When Pd2TeSeS2 [P1] (+1% biaxial strain in the (001) plane) is calculated with HSE06, the theoretical band gap is 0.99 eV.
When Nb3TiSi2Sn2 [P-6m2] is calculated with M06-SX, the theoretical band gap is 0.00 eV.
When BeZn5S5Se [P3m1] is calculated with HLE17, the theoretical band gap is 2.83 eV.
We ran HSE06 on LaZnGa [P63mc] and found that its theoretical band gap is 0.00 eV.
We ran M06-HF on HfSi3C4 [Amm2] (Amm2 order) and found that its theoretical band gap is 6.70 eV.
When Ti3Co2Ni [C2/c] (ε_[001] = -2.25%, uniaxial) is calculated with TASK, the theoretical band gap is 0.00 eV.
We ran r²SCANh on AuGaCl4 [I-4] and found that its theoretical band gap is 3.33 eV.
We ran HSE06 on Hf4Zr2InBi2 [Amm2] and found that its theoretical band gap is 0.00 eV.
We ran HSE06 on BN [Fmm2] and found that its theoretical band gap is 4.62 eV. In experiments on BN (hexagonal, P63/mmc), the band gap is 6.4 eV (approximate).
We ran HSE06 on Ge4Se3Te [Pm] and found that its theoretical band gap is 0.86 eV.
When Ca4AgO5 [I4/m] is calculated with r²SCAN+D3(BJ), the theoretical band gap is 0.00 eV.
When HfTi3Si2C6 [P3m1] (ε_[11-20] = +2.4%, uniaxial) is calculated with HSE06, the theoretical band gap is 1.45 eV.
We ran HISS on Ti5In3 [Cmmm] and found that its theoretical band gap is 0.00 eV.
We ran r2SCAN on Y2TiCoSi2 [P-4m2] and found that its theoretical band gap is 0.00 eV.
When InCuTiCl6 [P312] is calculated with PBEsol0 (remark: doubtful), the theoretical band gap is 1.66 eV.
When K3TeF [Pm-3m] is calculated with HSE06@PBE, the theoretical band gap is 3.30 eV.
When TaPtS2Se2 [P2/m] (2 GPa) is calculated with rev-vdW-DF2, the theoretical band gap is 0.00 eV.
When Mg2Sc2Li [I4/mmm] (+3% biaxial strain in (100), no Poisson relaxation) is calculated with r2SCAN, the theoretical band gap is 0.00 eV.
When CScMo [P3m1] is calculated with PBEsol, the theoretical band gap is 0.00 eV.
We ran PBEsol on FeNi2Te4 [C2/m] ((100) plane strained biaxially by +0.5%) and found that its theoretical band gap is 0.00 eV.
We ran HSE06@PBE on Sn5Ge3O8 [P4mm] ((001) plane strained biaxially by -1.2%) and found that its theoretical band gap is 0.87 eV.
We ran HSEsol on Zr3AlN [Cmcm] ((010) plane strained biaxially by +1.6%) and found that its theoretical band gap is 0.00 eV.
When Ni2In-type MnNiSi is calculated with r2SCAN, the theoretical band gap is 0.00 eV.
We ran PBEsol on Ir3Fe3Pd [Cmcm] (at 6 GPa) and found that its theoretical band gap is 0.00 eV.
We ran DD-RSH-CAM on GeF4 [C2/c] and found that its theoretical band gap is 13.69 eV.
When Ca2IrZnC [P4/mmm] (20 GPa) is calculated with SCAN, the theoretical band gap is 0.00 eV.
We ran HSE06 on Ru2NiCu2Al5 [Cm] and found that its theoretical band gap is 0.00 eV.
When CaTe [R-3m] is calculated with HSE06+D3(BJ), the theoretical band gap is 2.83 eV. When CaTe (Fm-3m) is measured, the optical gap is 4.1 eV.
When FeCu2Zn [P4/mmm] is calculated with PBEsol (remark: doubtful), the theoretical band gap is 0.00 eV.
When Pb5CdSn2Te8 [Cm] is calculated with N12, the theoretical band gap is 0.57 eV.
When Ti3MoSi4 [Pmmm] (+3% biaxial strain in the (001) plane, other dimensions held) is calculated with r2SCAN, the theoretical band gap is 0.00 eV.
When Cu3I2ClBr6 [C2/m] (on the lattice of Ag3I2ClBr6) is calculated with r2SCAN, the theoretical band gap is 0.00 eV.